Calculated properties

Compound  Space group  Case  Theory  Remark  Result  measured
monoclinic Cd1 Pb1 S2 Sn4 Te4  Cm  -  DFT-PBEsol  doubtful  mean electronic relative permittivity 37.97; long-wavelength refractive index (mean over directions) 6.162  -
rhombohedral Au3 Pb1 Sr2  R-3m  -  HISS  without LO-TO splitting  highest zone-center phonon 133 cm⁻¹  -
triclinic As4 Cd3 P4 Zn1  P1  -  DFT-PBEsol  -  longitudinal speed of sound in a polycrystal 4.059 km/s; transverse speed of sound in a polycrystal 2.245 km/s; elastic Debye temperature 265.5 K  -
tetragonal Cu1 H1 Li1  P4/mmm  -  BEEF-vdW  -  volume 9.6 Å³ per atom  -
rhombohedral B1 Ga4 P4 Sb1  R3m  -  DFT-r2SCAN  without LO-TO splitting  highest zone-center phonon 563 cm⁻¹  -
rhombohedral As5 Ga3 In4 P2  R3m  -  PET-OMAD-S (machine-learned potential)  -  shear modulus (Hill average) 28.96 GPa; Young's modulus (Hill average) 74.75 GPa; elastic constant C11 101.5 GPa; elastic constant C12 38.93 GPa; elastic constant C13 33.84 GPa; elastic constant C33 119.7 GPa  -
monoclinic Au1 O2 Sr1  C2/m  -  rVV10  -  calculated smallest direct gap 1.607 eV  -
orthorhombic Al1 Mg4  Immm  -  optB88-vdW  doubtful: it includes the strain energy of another functional's geometry  formation energy 0.00 eV per atom  -
orthorhombic As4 Ba3 Pd1  Immm  -  BEEF-vdW  -  volume 31.6 Å³ per atom  -
triclinic As2 Cd1 Mg1 P2 Sn2  P1  +1.5% uniaxial strain along [100]  DFT-PBEsol  without LO-TO splitting  highest zone-center phonon 349 cm⁻¹  -
tetragonal La2 O2 Zn1  I4/mmm  -  DFT-r2SCAN  -  density of states within about 0.2 eV of the Fermi level 0.507 states/eV per atom; Drude plasma energy (mean over directions) 3.447 eV; Drude plasma energy (in the basal plane) 4.055 eV; Drude plasma energy (along c) 1.663 eV; resistivity times mean free path, ρλ (mean over directions) 21.53 10⁻¹⁶ Ω m²; resistivity times mean free path, ρλ (in the basal plane) 16.01 10⁻¹⁶ Ω m²  -
monoclinic gallium niobate  C2/m  -  DFT-r2SCAN  -  lowest optical phonon at the zone centre (negative if imaginary) 110.9 cm⁻¹; mean electronic relative permittivity 4.213; long-wavelength refractive index (mean over directions) 2.053  -
triclinic Ba1 Cu2 S3 Se1 Si1  P1  -  PET-MAD-S 1.6 (machine-learned potential)  -  shear modulus (Hill average) 19.35 GPa; Young's modulus (Hill average) 49.93 GPa; Poisson's ratio (Hill average) 0.290; longitudinal speed of sound in a polycrystal 3.940 km/s; transverse speed of sound in a polycrystal 2.143 km/s; elastic Debye temperature 250.1 K  -
orthorhombic Mo1 Te4 Ti1  Pmmn  -  DFT-HSE06  -  density of states within about 0.4 eV of the Fermi level 0.416 states/eV per atom  -
Mn8B3C  P422  -  DFT-r2SCAN  -  density 7.909 g/cm³; mean distance to the nearest neighbour 2.093 Å; lattice constant a 4.992 Å; lattice constant c 4.077 Å; mean distance from the Mn site to its 15 nearest neighbours 2.438 Å  -
tetragonal B2 Ir1 Rh1 Sr1  I-4m2  -  DFT-r2SCAN  -  formation energy -0.64 eV per atom  -
rhombohedral La1 P1 Se1 Sr1  R3m  -  MS2  -  calculated band gap 1.26 eV  -
orthorhombic ordered Hf0.5Zr0.5Si  Amm2  -  DFT-r2SCAN  -  density of states within about 0.2 eV of the Fermi level 0.243 states/eV per atom; mean Fermi velocity 5.175 10⁵ m/s; Drude plasma energy (mean over directions) 3.683 eV; resistivity times mean free path, ρλ (mean over directions) 23.95 10⁻¹⁶ Ω m²  -
orthorhombic Au2 Pt1 Zn1  Cmm2  -  DFT-r2SCAN  -  volume 15.9 Å³ per atom  -
tetragonal As1 In4 P2 Sb1  I-42m  -  DFT (LDA)  -  volume 27.8 Å³ per atom  -
KAlSe2O8  C2/m  -  DFT-r2SCAN  -  formation energy -1.50 eV per atom  -
WNi  Pmma  -  DFT-r2SCAN  -  lowest optical phonon at the zone centre (negative if imaginary) 43.35 cm⁻¹  -
monoclinic potassium hydrosulfide  P21/m  -1.2% biaxial strain in the (001) plane  BEEF-vdW  -  volume 24.4 Å³ per atom  -
A15 Nb3Au  -  +3% biaxial strain in the (111) plane, other dimensions held  PBEsol+DMFT  -  largest lasting moment of a d shell in the paramagnet 0.243 μB; largest instantaneous moment of a d shell 1.771 μB; mass enhancement of the quasiparticles 1.192  -
tetragonal Au1 Ga6 La1  P4/mmm  at 10 GPa  HSE12s  -  calculated band gap 0.00 eV  -
LiMgPdSn-type MnCoNiAl  -  -  DFT-r2SCAN  -  formation energy -0.52 eV per atom  -
Mg3MnSe2Te2  R3m  -  PBEsol+U+SOC  not the ground state  largest spin moment on one atom 4.558 μB; largest orbital moment on one atom, in size 0.010 μB  -
hexagonal Ba1 In2  P63/mmc  -  DFT-PBEsol  -  shear modulus (Hill average) 26.59 GPa; Young's modulus (Hill average) 63.87 GPa; elastic constant C11 74.34 GPa; elastic constant C12 30.28 GPa; elastic constant C13 18.67 GPa; elastic constant C33 47.92 GPa  -
tetragonal Cu1 Ti2 W1  P4/mmm  -  DFT-r2SCAN  -  resistivity from phonons at 300 K (in the basal plane) 31.03 μΩ cm; resistivity from phonons at 300 K (along c) 31.21 μΩ cm; electron-phonon coupling constant λ 0.638; electrons' mean free path at 300 K 3.121 nm  -
rhombohedral B2 P1 Sb1  R3m  -  DFT-PBEsol  -  volume 14.7 Å³ per atom  -
monoclinic lead sulfide  P21/m  at 6 GPa  DFT-PBEsol  without LO-TO splitting  highest zone-center phonon 273 cm⁻¹  PbS (Fm-3m) at ambient pressure: highest zone-centre phonon = 65 cm⁻¹ (at 300 K)
monoclinic Ge1 Mg4 S2 Se3  Cm  -  PET-OMAD-S (machine-learned potential)  -  formation energy -1.12 eV per atom  -